Relaxed structures from a DFT study of Y on Si's site in SiC (F-43m); neutral

They can include metastable forms, forms that only their symmetry keeps from distorting, and reference structures, such as a clean host or a free molecule. Many lattices were held, and may come from another functional.

A supercell with the defect (32 C, 31 Si and 1 Y atoms, net moment 1 μB), relaxed in r2SCAN:
64
Lattice="0 8.7081 0 -8.7081 0 0 0 0 8.7081" pbc="T T T"
Si -4.358 -0.001 0.002
Si -6.498 2.198 0.029
Si -2.251 2.252 0.013
Si -8.706 4.359 0.002
Si -4.364 4.365 0.008
Si -2.197 6.5 0.029
C -3.261 1.087 1.089
C -5.418 3.289 1.092
C -1.085 3.262 1.089
C -7.617 5.44 1.092
C -3.287 5.42 1.092
C -5.439 7.618 1.092
C -7.468 1.229 1.241
C -1.227 7.469 1.241
Si -6.508 0.014 2.2
Si -8.679 2.198 2.21
Si -4.356 2.181 2.185
Si -6.527 4.357 2.182
Si -2.18 4.357 2.185
Si -4.355 6.528 2.182
Si -0.013 6.51 2.2
Si -2.197 8.68 2.21
C -5.421 1.089 3.287
C -1.088 1.089 3.266
C -7.616 3.289 3.29
C -3.269 3.27 3.264
C -5.441 5.442 3.267
C -1.088 5.422 3.287
C -7.617 7.618 3.269
C -3.287 7.617 3.29
Si -2.183 2.185 4.338
Si -8.7 4.365 4.344
Si -4.364 8.702 4.344
Si -8.706 -0.001 4.35
Si -6.524 2.181 4.352
Si -4.356 4.357 4.353
Si -6.527 6.528 4.353
Si -2.18 6.525 4.352
C -7.619 1.087 5.448
C -3.303 1.105 5.406
C -5.445 3.27 5.44
C -1.104 3.304 5.406
C -7.616 5.42 5.421
C -3.269 5.446 5.44
C -5.418 7.617 5.421
C -1.085 7.62 5.448
Si -4.37 2.185 6.525
Si -8.695 2.252 6.457
Si -6.524 4.357 6.528
Si -2.183 4.372 6.525
Si -8.679 6.5 6.511
Si -4.356 6.525 6.528
Si -6.498 8.68 6.511
Si -2.251 8.697 6.457
C -1.371 1.373 7.337
C -7.468 7.469 7.481
C -5.442 1.089 7.621
C -7.619 3.262 7.623
C -3.303 3.304 7.604
C -5.421 5.422 7.62
C -1.088 5.443 7.621
C -3.261 7.62 7.623
Y -0.091 0.092 8.618
Si -6.508 6.51 8.696

A supercell with the defect (108 C, 107 Si and 1 Y atoms, net moment 1 μB), relaxed in r2SCAN:
216
Lattice="0 13.0622 0 -13.0622 0 0 0 0 13.0622" pbc="T T T"
Si -4.358 0.001 -0.001
Si -10.845 2.202 0.031
Si -6.534 2.179 0.002
Si -2.258 2.258 0.011
Si -8.692 4.37 0.002
Si -4.382 4.383 0.006
Si -0.001 4.359 -0.001
Si -10.883 6.532 0.001
Si -6.534 6.534 0.002
Si -2.179 6.535 0.002
Si -13.059 8.709 0.003
Si -8.693 8.693 0
Si -4.37 8.692 0.002
Si -2.202 10.845 0.031
Si -6.532 10.883 0.001
Si -8.709 13.059 0.003
C -7.619 1.09 1.091
C -3.263 1.087 1.088
C -9.761 3.301 1.093
C -5.445 3.268 1.091
C -1.087 3.263 1.088
C -11.973 5.442 1.089
C -3.269 5.445 1.091
C -7.611 5.451 1.091
C -9.792 7.615 1.091
C -5.451 7.611 1.091
C -1.09 7.619 1.091
C -11.971 9.793 1.092
C -7.616 9.792 1.091
C -3.301 9.761 1.093
C -9.793 11.97 1.092
C -5.442 11.973 1.089
C -11.816 1.233 1.246
C -1.233 11.816 1.246
Si -10.854 0.015 2.208
Si -6.532 -0.001 2.179
Si -13.031 2.202 2.217
Si -8.701 2.182 2.186
Si -4.358 2.179 2.185
Si -10.877 4.362 2.185
Si -6.532 4.358 2.182
Si -2.179 4.359 2.185
Si -8.705 6.532 2.18
Si -4.358 6.532 2.182
Si 0.001 6.532 2.179
Si -10.883 8.707 2.179
Si -6.532 8.705 2.18
Si -2.182 8.701 2.186
Si -8.706 10.883 2.179
Si -4.362 10.877 2.185
Si -0.015 10.854 2.208
Si -2.202 13.032 2.217
C -9.761 1.089 3.301
C -5.445 1.089 3.269
C -1.088 1.087 3.268
C -11.969 3.301 3.301
C -7.615 3.271 3.271
C -3.266 3.266 3.268
C -9.791 5.448 3.271
C -5.443 5.443 3.268
C -1.089 5.445 3.269
C -11.971 7.615 3.27
C -7.619 7.619 3.269
C -3.271 7.615 3.271
C -9.794 9.794 3.268
C -5.448 9.791 3.271
C -1.09 9.761 3.301
C -11.971 11.97 3.269
C -7.616 11.971 3.27
C -3.301 11.969 3.301
Si -8.693 0 4.369
Si -10.876 2.182 4.361
Si -6.532 2.18 4.357
Si -2.176 2.176 4.356
Si -13.06 4.37 4.37
Si -8.706 4.357 4.356
Si -4.356 4.357 4.355
Si -10.882 6.532 4.357
Si -6.532 6.532 4.355
Si -2.18 6.532 4.357
Si -8.707 8.707 4.355
Si -4.357 8.706 4.356
Si 0 8.693 4.369
Si -10.883 10.883 4.356
Si -6.532 10.882 4.357
Si -2.182 10.876 4.361
Si -13.059 13.059 4.353
Si -4.37 13.06 4.37
C -11.972 1.09 5.444
C -3.27 1.09 5.445
C -9.791 3.271 5.447
C -5.445 3.269 5.441
C -1.09 3.27 5.445
C -7.619 5.444 5.443
C -3.269 5.445 5.441
C -9.794 7.619 5.443
C -5.445 7.619 5.443
C -11.971 9.792 5.447
C -7.619 9.794 5.443
C -3.271 9.791 5.447
C -9.792 11.971 5.447
C -1.09 11.972 5.444
C -7.611 1.09 5.451
C -11.971 5.451 5.452
C -1.09 7.611 5.451
C -5.451 11.971 5.452
Si -10.883 -0.001 6.53
Si -13.061 2.179 6.528
Si -8.705 2.18 6.53
Si -4.36 2.181 6.525
Si -10.88 4.358 6.53
Si -6.533 4.357 6.529
Si -2.18 4.36 6.525
Si -13.06 6.534 6.528
Si -8.707 6.532 6.53
Si -4.357 6.533 6.529
Si -10.882 8.705 6.53
Si -6.532 8.707 6.53
Si -2.18 8.705 6.53
Si -8.705 10.882 6.53
Si -4.358 10.88 6.53
Si 0.001 10.883 6.53
Si -6.534 13.06 6.528
Si -2.179 13.061 6.528
C -9.793 1.089 7.617
C -5.455 1.093 7.608
C -1.091 1.091 7.618
C -11.971 3.268 7.617
C -7.621 3.269 7.618
C -3.276 3.276 7.608
C -9.794 5.443 7.619
C -5.446 5.446 7.616
C -1.093 5.454 7.608
C -11.971 7.611 7.611
C -7.619 7.619 7.618
C -3.269 7.621 7.618
C -9.791 9.791 7.615
C -5.443 9.794 7.619
C -1.089 9.793 7.617
C -11.973 11.973 7.621
C -7.611 11.971 7.611
C -3.269 11.971 7.617
Si -0.001 0.001 8.704
Si -10.877 2.179 8.704
Si -6.537 2.181 8.702
Si -2.19 2.19 8.682
Si -13.056 4.383 8.68
Si -8.707 4.357 8.706
Si -4.361 4.361 8.701
Si -10.88 6.532 8.704
Si -6.533 6.533 8.705
Si -2.18 6.537 8.702
Si -13.06 8.692 8.692
Si -8.706 8.706 8.705
Si -4.356 8.707 8.706
Si -10.877 10.877 8.7
Si -6.532 10.88 8.704
Si -2.179 10.878 8.704
Si -8.692 13.06 8.692
Si -4.382 13.057 8.68
C -3.316 1.107 9.746
C -1.107 3.316 9.746
C -11.974 1.087 9.8
C -7.617 1.09 9.793
C -9.794 3.266 9.796
C -5.454 3.276 9.787
C -11.971 5.445 9.794
C -7.621 5.445 9.793
C -3.276 5.454 9.787
C -9.791 7.615 9.791
C -5.445 7.621 9.793
C -1.09 7.617 9.793
C -11.969 9.761 9.761
C -7.615 9.791 9.791
C -3.266 9.794 9.796
C -9.761 11.969 9.761
C -5.445 11.971 9.794
C -1.087 11.974 9.8
Si -13.051 2.258 10.804
Si -2.258 13.052 10.804
Si -8.706 2.176 10.886
Si -4.38 2.19 10.872
Si -10.877 4.359 10.883
Si -6.537 4.36 10.882
Si -2.19 4.381 10.872
Si -13.061 6.535 10.883
Si -8.705 6.532 10.882
Si -4.36 6.537 10.882
Si -10.876 8.701 10.88
Si -6.532 8.705 10.882
Si -2.176 8.706 10.886
Si -13.031 10.845 10.86
Si -8.701 10.876 10.88
Si -4.358 10.878 10.883
Si -10.845 13.032 10.86
Si -6.534 13.061 10.883
C -1.378 1.378 11.684
C -11.816 11.816 11.829
C -9.794 1.087 11.975
C -5.445 1.091 11.971
C -11.974 3.263 11.975
C -7.617 3.27 11.972
C -3.316 3.316 11.955
C -9.793 5.445 11.973
C -1.091 5.444 11.971
C -5.455 5.454 11.969
C -11.972 7.619 11.973
C -7.611 7.611 11.972
C -3.27 7.617 11.972
C -9.761 9.761 11.973
C -5.445 9.793 11.973
C -1.088 9.794 11.975
C -7.619 11.972 11.973
C -3.263 11.974 11.975
Y -0.09 0.09 12.972
Si -10.854 10.854 13.047

A supercell with the defect (32 C, 31 Si and 1 Y atoms, net moment 1 μB), relaxed in HSE06 with r2SCAN's correction to the forces for the k-mesh:
64
Lattice="0 8.6873 0 -8.6873 0 0 0 0 8.6873" pbc="T T T"
Si -4.347 0 0
Si -6.483 2.193 0.027
Si -2.249 2.252 0.015
Si -8.685 4.35 0
Si -4.354 4.356 0.006
Si -2.192 6.483 0.027
C -3.253 1.082 1.087
C -5.407 3.279 1.09
C -1.084 3.253 1.087
C -7.6 5.426 1.089
C -3.281 5.405 1.09
C -5.427 7.598 1.089
C -7.457 1.221 1.233
C -1.224 7.451 1.236
Si -6.494 0.014 2.192
Si -8.658 2.193 2.203
Si -4.346 2.176 2.178
Si -6.511 4.346 2.174
Si -2.174 4.348 2.178
Si -4.345 6.513 2.174
Si -0.011 6.494 2.193
Si -2.192 8.66 2.204
C -5.411 1.085 3.278
C -1.087 1.085 3.259
C -7.599 3.279 3.282
C -3.262 3.261 3.255
C -5.43 5.428 3.259
C -1.087 5.408 3.279
C -7.6 7.598 3.262
C -3.281 7.597 3.283
Si -8.685 0 4.338
Si -6.507 2.176 4.339
Si -2.177 2.18 4.326
Si -4.345 4.347 4.34
Si -8.68 4.356 4.332
Si -6.511 6.513 4.341
Si -2.174 6.509 4.339
Si -4.354 8.681 4.331
C -7.601 1.082 5.435
C -3.297 1.102 5.392
C -5.433 3.261 5.427
C -1.103 3.295 5.393
C -7.599 5.405 5.408
C -3.262 5.432 5.427
C -5.407 7.598 5.408
C -1.084 7.6 5.435
Si -8.67 2.251 6.436
Si -2.249 8.673 6.436
Si -4.36 2.179 6.508
Si -6.507 4.348 6.511
Si -2.177 4.362 6.508
Si -8.658 6.484 6.494
Si -4.346 6.51 6.511
Si -6.483 8.66 6.494
C -1.373 1.373 7.314
C -7.457 7.454 7.466
C -5.43 1.085 7.602
C -7.601 3.252 7.605
C -3.297 3.295 7.585
C -5.411 5.409 7.602
C -1.087 5.428 7.602
C -3.253 7.6 7.605
Y -0.098 0.096 8.592
Si -6.494 6.496 8.673

A supercell with the defect (32 C, 31 Si and 1 Y atoms, net moment 1 μB), relaxed in PBEsol with r2SCAN's correction to the forces for the k-mesh:
64
Lattice="0 8.7165 0 -8.7165 0 0 0 0 8.7165" pbc="T T T"
Si -6.484 2.215 0.011
Si -2.194 6.514 0.01
C -3.27 1.083 1.084
C -1.088 3.25 1.08
C -5.419 3.298 1.096
C -7.629 5.441 1.087
C -3.286 5.425 1.086
C -5.448 7.618 1.088
C -1.224 7.484 1.225
C -7.408 1.271 1.303
Si -8.698 2.216 2.228
Si -4.355 2.18 2.18
Si -6.534 4.366 2.179
Si -2.182 4.356 2.175
Si -4.357 6.529 2.176
Si -0.014 6.514 2.191
Si -6.49 8.709 2.221
Si -2.206 8.688 2.202
C -5.419 1.092 3.297
C -1.092 1.084 3.265
C -7.62 3.3 3.297
C -3.273 3.269 3.263
C -5.449 5.446 3.269
C -1.094 5.424 3.279
C -7.627 7.617 3.269
C -3.295 7.619 3.287
Si -2.188 2.182 4.342
Si -2.185 6.527 4.347
Si -6.531 2.182 4.356
Si -8.714 4.375 4.352
Si -4.361 4.358 4.352
Si -6.536 6.53 4.359
Si -4.366 8.702 4.352
Si -0.001 8.71 4.351
C -7.63 1.085 5.442
C -3.309 1.098 5.407
C -5.454 3.272 5.444
C -1.108 3.303 5.408
C -7.631 5.428 5.434
C -3.278 5.447 5.441
C -5.435 7.621 5.429
C -1.096 7.617 5.439
Si -4.37 2.183 6.524
Si -0.006 2.23 6.464
Si -6.538 4.359 6.531
Si -2.187 4.371 6.525
Si -8.701 6.52 6.52
Si -4.367 6.53 6.53
Si -6.52 8.693 6.514
Si -2.243 8.7 6.466
C -1.35 1.311 7.358
C -7.516 7.509 7.505
C -5.45 1.086 7.623
C -7.634 3.252 7.627
C -3.309 3.304 7.608
C -5.442 5.43 7.625
C -1.093 5.442 7.622
C -3.273 7.619 7.621
Y -0.046 0.164 8.706
Si -2.247 2.231 8.702
Si -4.365 4.377 8.711
Si -0.001 4.359 8.71
Si -6.531 6.524 8.697
Si -4.361 8.71 8.71
